{"formula": "monoclinic Ba2SrIn2As4", "sg": "C2/m", "case": "under biaxial strain of +1.6% in the (001) plane", "xc": "PET-OMat-S (machine-learned potential)", "volume [Å³/atom]": 31.7}
{"formula": "monoclinic GaInAl2N4", "sg": "C2/m", "case": "uniaxially strained by -1.5% along [001]", "xc": "r2SCAN meta-GGA", "volume [Å³/atom]": 9.6}
{"formula": "monoclinic MnNi8Cu2", "sg": "C2/m", "xc": "DFT (PBEsol)", "volume [Å³/atom]": 10.7}
{"formula": "trigonal ScGe2SbTe5", "sg": "P3m1", "case": "at 1 GPa", "xc": "rev-vdW-DF2", "volume [Å³/atom]": 28.5}
{"formula": "Hf5IrGa2", "sg": "I4/mmm", "xc": "vdW-DF-C09", "volume [Å³/atom]": 18.3}
{"formula": "orthorhombic Ti2MoN3", "sg": "Immm", "case": "at 12 GPa", "xc": "DFT-LDA", "volume [Å³/atom]": 9.0}
{"formula": "tetragonal LaTa2Ge2", "sg": "I4/mmm", "xc": "r2SCAN meta-GGA", "volume [Å³/atom]": 20.7}
{"formula": "rhombohedral In4NAs2Sb", "sg": "R3m", "case": "uniaxially strained by -3% along [0001]", "xc": "DFT (PBEsol)", "volume [Å³/atom]": 25.9}
{"formula": "hexagonal CaMgGa4", "sg": "P6/mmm", "xc": "r2SCAN meta-GGA", "volume [Å³/atom]": 19.8}
{"formula": "tetragonal Sn8GePb7", "sg": "P-4", "case": "at 1 GPa", "xc": "DFT (PBEsol)", "volume [Å³/atom]": 35.8}
{"formula": "hexagonal Ni3C", "sg": "P6_322", "case": "under biaxial strain of +1.5% in the (10-10) plane", "xc": "HSE06 hybrid DFT", "volume [Å³/atom]": 9.6}
{"formula": "rhombohedral Cd2AuZn3", "sg": "R-3m", "xc": "DFT (PBEsol)", "volume [Å³/atom]": 16.7}
{"formula": "trigonal Ti8Al4CN3", "sg": "P-3m1", "case": "uniaxially strained by -2% along [1-100]", "xc": "PET-MAD-S 1.6 (machine-learned potential)", "volume [Å³/atom]": 13.2}
{"formula": "1T-ZrSe2", "sg": "P-3m1", "xc": "DFT-LDA", "volume [Å³/atom]": 23.4}
{"formula": "monoclinic Mg6Zn3HgS2Te8", "sg": "Cm", "case": "under biaxial strain of +2% in the (100) plane", "xc": "HSE06 hybrid DFT", "volume [Å³/atom]": 31.2}
{"formula": "Ni2CuIn", "sg": "Fm-3m", "xc": "PET-OMat-S (machine-learned potential)", "volume [Å³/atom]": 13.3}
{"formula": "rocksalt MgO", "xc": "PET-OMat-S (machine-learned potential)", "volume [Å³/atom]": 9.6, "measured": "volume = 9.35 Å³/atom (300 K, diffraction)"}
{"formula": "monoclinic InGa3AlSb5", "sg": "Cm", "case": "uniaxially strained by -1.5% along [1-100]", "xc": "DFT (PBEsol)", "volume [Å³/atom]": 29.7}
{"formula": "SiBi4Te7", "sg": "P-3m1", "xc": "GFN1-xTB (tight binding)", "volume [Å³/atom]": 28.5}
{"formula": "orthorhombic SrCaZr2O6", "sg": "Pmn2_1", "xc": "rigid-ion Morse (force field)", "volume [Å³/atom]": 13.5}
{"formula": "tetragonal CrRuFe2", "sg": "P4/mmm", "xc": "SevenNet-l3i5 (machine-learned potential)", "volume [Å³/atom]": 11.8}
{"formula": "orthorhombic V6WPd", "sg": "Fmmm", "xc": "DFT (PBEsol)", "volume [Å³/atom]": 13.4}
{"formula": "PbTe", "sg": "P63/mmc", "case": "+1% uniaxial strain along [0001]", "xc": "GFN1-xTB (tight binding)", "volume [Å³/atom]": 30.1, "measured": "unstrained PbTe (Fm-3m): volume = 33.73 Å³/atom (diffraction)"}
{"formula": "triclinic NaAgTa2N4", "sg": "P1", "case": "at 4 GPa", "xc": "DFT (PBEsol)", "volume [Å³/atom]": 14.3}